crystal	space group	case	theory	calculated bandgap energy [eV]	lab value
cadmium osmate	#227	-	HSE06 hybrid DFT	1.55	band gap 0.08 eV (pyrochlore, resistivity)
NaO2	Immm	-	HSE06 hybrid DFT	1.46	-
thenardite-type cadmium orthosilicate	-	-	HSE06 hybrid DFT	3.21	-
Al2MgC3	#164	-	HSE06 hybrid DFT	1.59	-
NbBr4F	#87	-	GW (G₀W₀@r²SCAN)	2.94	-
BiSrO2I	#107	-	HSE06 hybrid DFT	3.03	-
Mn2CoH5	I4mm	-	r2SCAN meta-GGA	0.08	-
MnAgCs2F6	#136	-	r2SCAN meta-GGA	0.81	-
BiLaNa2Te4	#5	-	HSE06 with spin-orbit coupling	0.63	-
NiFe4P	#156	-	r2SCAN meta-GGA	0.00	-
Na2C3O7	#2	-	DFT (PBEsol)	3.26	-
V4CN3	#221	non-spin-polarized	r2SCAN meta-GGA	0.00	-